When Hf4TaN4 (#87) is calculated with r2SCAN+rVV10, the volume per atom is 12.4 Å^3/atom.

When Mo2S3 (P21/m) is calculated with PBEsol, the volume per atom is 15.9 Å^3/atom. Experimentally, it has a volume of 16.48 Å³/atom (diffraction).

When Ca2TiSnSi2O10 (#2) is calculated with HSE06, the calculated Eg^dir is 5.06 eV.

When Pd3Se2(10-14) (#155) is calculated with r2SCAN, the γ_surf is 0.69 J m⁻².

We ran PBEsol on the (010) surface of Au3In (Pmmn) and found that its vacuum work function is 4.71 eV.

We ran r2SCAN on K2Er2B2SeO10 (P21/c) (remark: 4f moments left out) and found that its total magnetic moment per atom is 0.00 μ_B/atom.

We ran r2SCAN on Nb3Co (Pm-3n) and found that its shear modulus is 82 GPa and its tensile modulus is 216 GPa.

When CuC2NH5I (#15) is calculated with BSE on r2SCAN, the N K-edge XLD is 5.28 Mb and the BSE depth of the lowest-energy N K-edge XAS peak below the CBM is -1.3 eV.

When CsI2F(201) (#123) is calculated with r2SCAN+rVV10, the γ_surf is 0.21 J m⁻².

When Be2Ge2As3P (#5) is calculated with r2SCAN, the shear modulus is 61 GPa and the tensile modulus is 147 GPa.

We ran r2SCAN on PbZrO4 (#13) (temperature: 300) and found that its phonon thermal conductivity along the c axis at 300 K from r2SCAN Boltzmann transport calculations is 10.15 W m⁻¹ K⁻¹.

We ran r2SCAN on the (210) surface of NbIrGe (Pnma) and found that its vacuum work function is 4.64 eV.